Simulation summary

Formula, Symmetry, Case, Functional, Remark, Result, measured
ZrTiO4, P2/c, "+2% biaxial strain in the (010) plane, other dimensions held", PBEsol, -, mean distance to the nearest neighbour 1.972 Å; shortest distance from Zr to its first shell of neighbours 2.075 Å; longest distance from Zr to its first shell of neighbours 2.126 Å, -
SnSiO₄, P2, -0.75% [010] uniaxial strain, HSE06@PBE, -, computed smallest direct gap 4.557 eV, -
Cr4C3N, Pm-3m, -, PBEsol, not the ground state, density of states within about 0.2 eV of the Fermi level 0.907 states/eV per atom; spin polarisation near the Fermi level 42.26 %; shear modulus (Hill average) 138.2 GPa; Young's modulus (Hill average) 357.4 GPa; elastic constant C11 603.8 GPa; elastic constant C12 128.6 GPa, -
MgCr₂S₄ (magnesium thiochromite), Fd-3m, 5 GPa, AM05, -, volume 17.5 Å³/atom, -
Ga2AlAs2Sb, Cm, -, PET-OMAD-S+D3(BJ) (machine-learned potential), -, energy of formation -0.20 eV/atom, -
Sn3C2Ge, P3m1, -, r2SCAN, -, density of states within about 0.2 eV of the Fermi level 0.140 states/eV per atom, -
GeSSe, P3m1, -, MACE-MPA-0+D3(BJ) (machine-learned potential), -, shear modulus (Hill average) 18.82 GPa; Young's modulus (Hill average) 49.36 GPa; elastic constant C11 127.4 GPa; elastic constant C12 53.95 GPa; elastic constant C13 13.73 GPa; elastic constant C33 44.83 GPa, -
Co₃Pt₂Ni₃, Pm, +3% [010] uniaxial strain, revPBE, -, net moment 0.99 μB/atom, -
ScMg₂Se₃F, P-6m2, (0001)-plane biaxial strain: -1.5%, PBEsol, -, volume 17.7 Å³/atom, -
open-framework Si (Si24), Cmcm, -, MACE-MPA-0 (machine-learned potential), -, transverse speed of sound in a polycrystal 4.380 km/s; elastic Debye temperature 519.6 K, "Si (diamond, Fd-3m): transverse speed of sound 5.845 km/s (298 K); Si (phase not stated): Debye temperature 645 K (low-temperature value)"
LiMgZnMn₃O₈, R3m, (0001)-plane biaxial strain: -0.75%, PBEsol, -, lattice constant a 5.674 Å; lattice constant c 14.57 Å; density 4.775 g/cm³; mean distance to the nearest neighbour 1.910 Å; shortest distance from Mg to its first shell of neighbours 2.025 Å; longest distance from Mg to its first shell of neighbours 2.034 Å, -
PtSn₄, Ccce, (001)-plane biaxial strain: -3.6%, PET-MAD-S 1.6 (machine-learned potential), -, volume 22.9 Å³/atom, unstrained PtSn4 (Ccce): volume 23.39 Å³/atom (diffraction)
HfTi₃O₈, Pm, +2% biaxial (001) strain at constant perpendicular cell length, GFN1-xTB (tight binding), doubtful: it relaxed to a cell whose proportions differ from the given one's by over 8%, computed band gap 2.00 eV, -
GeSi₃C₃Sn, C2, (001)-plane biaxial strain: +1.5%, PBEsol0, -, computed band gap 1.56 eV, -
TaNb2P3, P-3m1, -, PET-OMAD-S (machine-learned potential), -, energy of formation -0.62 eV/atom, -
Sn3As2, Pn-3m, -, PET-OMat-S (machine-learned potential), -, volume 31.6 Å³/atom, -
Ga₃NPSb, P3m1, -, PET-MAD-S 1.6 (machine-learned potential), -, shear modulus (Hill average) 30.65 GPa; Young's modulus (Hill average) 81.22 GPa; elastic constant C11 108.3 GPa; elastic constant C12 62.05 GPa; elastic constant C13 48.96 GPa; elastic constant C33 166.1 GPa, -
Ti4Si3Ge, P2/m, -, LDA, -, density of states within about 0.2 eV of the Fermi level 0.492 states/eV per atom, -
MoAg, Cmmm, (001)-plane biaxial strain: +0.8%, PBEsol, -, volume 15.8 Å³/atom, -
NbTaV₂O₈, Pm, -, PBE, -, computed band gap 0.00 eV, -
MoSTe, -, "atomically thin sheet, uniaxial strain εxx = +1%, x ∥ shortest lattice vector", PBE, -, mean distance to the nearest neighbour 2.533 Å; height between the outermost atoms 3.374 Å; shortest distance from Mo to its first shell of neighbours 2.436 Å; longest distance from Mo to its first shell of neighbours 2.734 Å; transverse strain in the plane -0.221 %, -
CaZnO₂, R-3m, "ordered, space group R-3m, 38% unlike pairs", PBEsol, -, volume 11.4 Å³/atom, -
AlGaS3, R32, -, PBEsol, -, hole mass (harmonic mean over directions) 0.592 m_e; shear modulus (Hill average) 43.98 GPa; Young's modulus (Hill average) 114.9 GPa; elastic constant C11 169.4 GPa; elastic constant C12 77.09 GPa, -
NaLi₃Ta₂Nb₂O₁₂, Cm, +3% biaxial (001) strain at constant perpendicular cell length, PBE, -, "energy relative to the unstrained cell 11.56 meV/atom; mean in-plane stress, positive in tension 4.125 GPa", -